Calculated properties

Crystal & Space group & System & Functional & Remark & Result & expt. \\
\hline
Ca3SiSe5 & P21/m & - & r2SCAN & - & magnetic moment 0.00 μ_B/atom & - \\
In4AlN5 & P21 & - & r2SCAN & - & crystallographic density D_x 6.43 g/cc; formation energy with respect to competing phases 14 meV/atom; cohesive energy 4.11 eV/atom & - \\
Ba3In2F12 & P4/mbm & - & HSE06 & - & calculated minimum direct band gap 7.05 eV & - \\
YMn2AlGe & I4mm & - & r2SCAN & - & maximum local moment m_max 3.59 μ_B; volume magnetization μ_0M 0.00 T; abs(P(E_F)) 0.00 %; E(lowest non-FM order) − E(FM) -104 meV per magnetic atom & - \\
Li6Mn9Rh7O32 & R-3m & - & r2SCAN+U & - & bulk modulus K 125 GPa & - \\
Sc6Ni8Rh8Si7(211) surface & Fm-3m & spin polarization neglected & r2SCAN & - & surface energy σ 2.16 J m⁻² & - \\
Ti3GaB8 & P6/mmm & - & r2SCAN & - & magnetic moment 0.00 μ_B/atom & - \\
NaAlGe3O8(01-12) surface & R-3m & - & r2SCAN & - & surface energy σ 0.95 J m⁻² & - \\
Mo2Mn3Si & P63/mmc & double counting: fixed, bands: r2scan, kelvin: 600 & r2SCAN+DMFT at 600 K with a fixed double counting, paramagnetic & - & DMFT bandgap E_g in the PM phase 0.0 eV; DMFT persistent local moment 0.98 μ_B; instantaneous local moment from dynamical mean-field theory 2.15 μ_B & - \\
LiZn2ScS4(0001) surface & P-3m1 & - & r2SCAN+rVV10 & may be polar & surface energy σ 1.37 J m⁻² & - \\
Fr2NaBiBr6(110) surface & Fm-3m & - & r2SCAN & may be polar & surface energy σ 0.55 J m⁻² & - \\
ζ-Ta4C3 & R-3m & - & r2SCAN & - & cell volume per atom 12.3 Å³/atom & - \\
ZrTi3N4 & Pm-3m & - & r2SCAN & - & crystallographic density D_x 5.89 g/cc; formation energy with respect to competing phases 74 meV/atom; cohesive energy 6.73 eV/atom; total DOS at the Fermi energy 0.41 per eV per atom & - \\
FeAl3O6 & P-6m2 & - & r2SCAN+rVV10 & - & magnetic moment 0.00 μ_B/atom & - \\
AgGaS2 & P63/mmc & - & r2SCAN & - & cell volume per atom 17.9 Å³/atom & AgGaS2 (I-42d): volume 21.15 Å³/atom (diffraction) \\
TiNbNi2 & Pm & - & r2SCAN & - & cell volume per atom 13.6 Å³/atom & - \\
Zr2(CN2)N2(111) surface & P21/c & - & r2SCAN & - & surface energy σ 0.82 J m⁻² & - \\
Nd2Pd3Sb4 & P21/m & - & r2SCAN+rVV10 & - & formation enthalpy -0.91 eV/atom & - \\
iron digermanide (FeGe2) & Cmce & - & r2SCAN & - & formation enthalpy 0.17 eV/atom & - \\
Ti2MnFeRu4 & P4/mmm & - & r2SCAN & - & formation enthalpy -0.41 eV/atom & - \\
Rb2KZrSeClF4 & P4mm & - & r2SCAN & - & cell volume per atom 25.7 Å³/atom & - \\
La2CoSb3 & P4mm & - & r2SCAN+rVV10 & - & cell volume per atom 27.9 Å³/atom & - \\
BNO4 & P21/c & - & r2SCAN+rVV10 & - & shear modulus G 7 GPa; tensile modulus 19 GPa & - \\
Ge3As2Te6 & R-3m & - & vdW-DF3-opt2 & - & formation enthalpy -0.05 eV/atom & - \\